First-principles data

Within r2SCAN meta-GGA, the Sb$_{\mathrm{As}}$ defect in tetragonal LaRhAsO (P4/nmm) (1-in-8 replacement) is found to have a lattice parameter a of 4.133 Å, a c lattice constant of 8.658 Å, a mean dopant–neighbour distance over the 4 closest atoms of 2.586 Å and a relative variation of the volume per atom of 1.385 %.
Experiment gives MgSe (zinc blende, F-43m) a band gap of 4.05 eV (300 K). Within r²SCAN+D3(BJ), wurtzite magnesium selenide is found to have a calculated largest gap near E$_{F}$ of 3.352 eV and a calculated ε(lowest unoccupied) − ε(highest occupied) of 3.352 eV.
orthorhombic Sc$_{8}$Ag$_{4}$LiMg$_{2}$Cu (Imm2) was studied in PET-OMat-S (machine-learned potential), where its average volume per atom equals 20.5 Å3/atom.
As measured, undoped Cu2ZnGeS4 (orthorhombic, Pmn21) has a band gap of 2.04 eV. Within vdW-DF-cx, the W$_{\mathrm{Zn}}$ defect in wurtzstannite CZGS (1-in-4 replacement) is found to have a calculated largest gap near E$_{F}$ of 0.310 eV and a calculated ε(lowest unoccupied) − ε(highest occupied) of 0.310 eV.
an orthorhombic ordered Cs$_{0.5}$K$_{0.5}$PtO$_{2}$(010) slab (Amm2) (film thickness 10.2 Å) was studied in HSE06 hybrid DFT, where its DOS within ~0.2 eV of E$_{F}$ equals 0.409 states/eV per atom.
Within r2SCAN meta-GGA, monoclinic ordered In$_{0.25}$Ga$_{0.75}$P$_{0.5}$Sb$_{0.5}$ (C2) is found to have a K$_{0}$ of 64 GPa.
hexagonal Ti$_{4}$SnN$_{2}$O (P-6m2) was studied in r2SCAN meta-GGA, where its calculated band gap E$_{g}$ equals 0.00 eV.
Within GGA-PBEsol, the Ga$_{\mathrm{As}}$ (q = 0) defect (site 2 of 3) in monoclinic In$_{4}$Ga$_{2}$As$_{3}$Sb$_{3}$ (Pm) (simulation box of 24 atoms) is found to have a DOS within ~0.4 eV of E$_{F}$ of 0.199 states/eV per atom.
A neutral Nb vacancy in NbCo4Al5 (P4/mmm) (40-atom cell) was studied in r2SCAN meta-GGA, where its mean outward NN displacement Δr around the defect equals -0.049 Å and its maximum host-atom displacement equals 0.074 Å.
Within r2SCAN meta-GGA, Mn substituting for Rh in YRhF6 (R-3) (1 in 4) is found to have a M$_{tot}$ per cell of 4 Bohr magnetons and a highest spin magnetic moment among all atomic sites of 3.431 Bohr magnetons.
BaVS3 (Cmc21) was studied in GGA-PBEsol, where its total magnetic moment per atom equals 0.10 Bohr magnetons per atom.
Within rev-vdW-DF2, a (100) film of BaAu3Ge (about 12 Å thick (on the ordered crystal's own axes), with Ag for the outermost Au) is found to have a DOS within ~0.2 eV of E$_{F}$ of 0.475 states/eV per atom.
Within DD-r²SCANH, Mg2Cd2SeTe3 (C2) is found to have a calculated largest gap near E$_{F}$ of 2.531 eV and a calculated ε(lowest unoccupied) − ε(highest occupied) of 2.531 eV.
Within r2SCAN meta-GGA, a monoclinic TiMnO$_{4}$(001) slab (P2/c) (film thickness 4.9 Å) (remark: not the ground state) is found to have an E$_{vac}$ − E$_{CBM}$ of 5.89 eV.
A neutral W vacancy (site 2 of 6) in HfTiW14 (Cmmm) (32-atom cell, from the pure elements) was studied in r²SCAN+SOC (remark: doubtful: it includes the strain energy of another functional's geometry), where its ΔE$_{f}$ equals 4.33 eV.
Within r2SCAN meta-GGA, a hexagonal MgPtSn(10-10) slab (P-62m) (film thickness 10.7 Å) is found to have a surface energy of 1.18 J/m².
Within HLE16, tetragonal MnBiO$_{4}$ (I4$_{1}$/amd) is found to have a total magnetic moment per atom of 0.33 Bohr magnetons per atom.
Within HSE06 hybrid DFT, the (101) surface of AgBiF4 (P4/mmm) (6.5 Å film) is found to have an E$_{vac}$ − E$_{CBM}$ of 3.20 eV.
Within HSE06 hybrid DFT, cubic SrPtIn (P2$_{1}$3) (remark: doubtful: it includes the strain energy of another functional's geometry) is found to have an E$_{f}$ of -0.77 eV/atom.
Ga substituting for Sn (site 4 of 6) in Sn6Ge5Si (P3m1) (1 in 24) was studied in r2SCAN meta-GGA (remark: doubtful: the average over energy may be far from the value at the Fermi level itself, and can even change the other way), where its DOS within ~0.4 eV of E$_{F}$ equals 0.120 states/eV per atom.
In experiments on TiRhAs (Pnma), the volume is 14.88 Å³/atom (diffraction). Within TPSS, cubic TiRhAs (F-43m) is found to have an average volume per atom of 16.8 Å3/atom.
A neutral Zn vacancy in Ti2ZnGa (P4/mmm) (32-atom cell, from the pure elements) was studied in BEEF-vdW (remark: doubtful: it includes the strain energy of another functional's geometry), where its ΔE$_{f}$ equals 1.82 eV.
The Al$_{\mathrm{i}}$ (q = 0) defect in rhombohedral ordered In$_{0.5}$GaAl$_{0.5}$O$_{3}$ (R-3) (simulation box of 40 atoms) was studied in DFT-LDA, where its calculated largest gap near E$_{F}$ equals 1.629 eV and its calculated ε(lowest unoccupied) − ε(highest occupied) equals 0.000 eV.
Within r2SCAN meta-GGA, a hexagonal Mg$_{3}$Y$_{3}$CuSi$_{2}$(10-10) slab (P-62m) (film thickness 6.2 Å) is found to have a calculated band gap E$_{g}$ of 0.00 eV.
Within GGA-PBEsol, the (0001) surface of Ag6Al (R-3) (9.3 Å film) is found to have a calculated band gap E$_{g}$ of 0.00 eV.
Within r2SCAN meta-GGA, CuAgZnSiS4 (Pc) is found to have a CBM effective mass of 0.24 m0.
Within DFT-LDA, a neutral Ga vacancy (site 3 of 4) in Ga3AsSb2 (Pmm2) (24-atom cell) is found to have a calculated ε(lowest unoccupied) − ε(highest occupied) of 0.000 eV.
Within r2SCAN meta-GGA, the (100) surface of YAuCuSi2 (I-4m2) (8.1 Å film) is found to have a mean distance to the closest neighbouring atom of 2.510 Å, a slab thickness d between the centres of the outermost atoms of 6.372 Å and a shortest interatomic distance of 2.334 Å.
The Ca$_{\mathrm{Pt}}$ (q = 0) defect (next to 2 Ca and 5 La) in orthorhombic CaLa$_{3}$Pt$_{2}$ (Pmc2$_{1}$) (simulation box of 24 atoms) was studied in HSE06 hybrid DFT, where its DOS within ~0.4 eV of E$_{F}$ equals 0.753 states/eV per atom.
Within r2SCAN meta-GGA, the C$_{\mathrm{O}}$ defect (next to 2 Sn) in pyrochlore lanthanum stannate (1-in-28 replacement) is found to have a M$_{tot}$ per cell of 2 Bohr magnetons.
Within DFT-LDA, ZrCoNi6 (P4/mmm) is found to have a total magnetic moment per atom of 0.40 Bohr magnetons per atom.
Experimentally, MnAl (τ, P4/mmm) has an ordered moment of 1.94 μB (for Mn). Within HSE06 hybrid DFT, cubic manganese aluminum (Pm-3m) is found to have a DOS within ~0.4 eV of E$_{F}$ of 0.331 states/eV per atom, a spin polarization near the Fermi level of -55.70 % and a highest spin magnetic moment among all atomic sites of 3.915 Bohr magnetons.